First-principles data

With r2SCANh, we obtain for zircon-type LuVO4 (space group I41/amd) (remark: without LO-TO splitting) an ω_max(Γ) of 942 cm-1. In experiments on it, the highest zone-centre phonon is 901 cm⁻¹ (Raman).
With r2SCAN, harmonic, we obtain for SrFe2As2 (space group I4/mmm) (remark: without LO-TO splitting) an ω_max(Γ) of 270 cm-1. In experiments on it, the highest zone-centre phonon is 264 cm⁻¹ (tetragonal ThCr2Si2 type, 300 K, polarized Raman scattering).
Calculations on pretulite (scandium phosphate) with revPBE (remark: without LO-TO splitting) yield an ω_max(Γ) of 1018 cm-1.
With vdW-DF3-opt2, we obtain for monoclinic dicopper tin trisulfide (remark: without LO-TO splitting) an ω_max(Γ) of 336 cm-1.